andalusite (Al2SiO5), at 16 gigapascals by DFT-HSE06 => calculated lowest direct bandgap 7.215 eV, median of the optical transition energies 16.07 eV; vs observed: Al2SiO5 (andalusite, Pnnm) at ambient pressure: band gap = 9.2 eV (300 K, normal-incidence specular reflectance)
CdGeMg2O4 (Pmm2), at the lattice parameters of CdSnMg2O4 by r²SCAN+rVV10 => calculated lowest direct bandgap 1.562 eV
AuSb3O6 (P2/m), at 15 gigapascals by r²SCANh => calculated lowest direct bandgap 1.572 eV
ordered Mg0.4Zn0.6S0.4Se0.6 (Imm2), (010) in-plane biaxial strain of +2% by DFT-HSE06 => calculated lowest direct bandgap 2.737 eV, hole eff. mass (directional harmonic avg.) 0.480 m_0, total energy per atom referenced to zero strain 6.343 meV atom⁻¹, avg. in-plane stress (+ = tension) 2.184 GPa
GePtO4 (I41md) by SCAN => calculated lowest direct bandgap 1.477 eV
SnSi4O9 (C2), at 6 gigapascals by GW (G₀W₀@r²SCAN) => calculated lowest direct bandgap 5.392 eV
TaRbCl6 (C2/m) by DFT-PBEsol (remark: doubtful: it relaxed to a cell whose proportions differ from the given one's by over 8%) => calculated lowest direct bandgap 2.668 eV
Ga2GeS5 (Cmcm) by DFT (LDA) => calculated lowest direct bandgap 0.957 eV
Ti2N2O (C2/m) by DFT-HSE06 => calculated lowest direct bandgap 2.477 eV
BAl2N2As (P3m1) by WC => calculated lowest direct bandgap 0.628 eV
Rb2InBiI6 (R3) by TASK => calculated lowest direct bandgap 1.935 eV
ordered Mg0.25Zn0.75O (Pmc21) by DFT-r2SCAN => calculated lowest direct bandgap 1.770 eV; vs observed: Mg0.25Zn0.75O (alloy, P63mc): band gap = 3.83 eV (film, optical absorption)
In7Te10 (R32), at 1.5 gigapascals by evGW0@PBEsol => calculated lowest direct bandgap 1.765 eV
HfSnS4 (C2/m) by sX-LDA => calculated lowest direct bandgap 1.260 eV
C6N12O16 (P21/c), at 1 gigapascals by r²SCAN+D3(BJ) => calculated lowest direct bandgap 2.928 eV
AuNa2K3O2Te (P-4m2), +2% (001) biaxial strain, out-of-plane dimension fixed by r²SCAN+D4 => calculated lowest direct bandgap 1.902 eV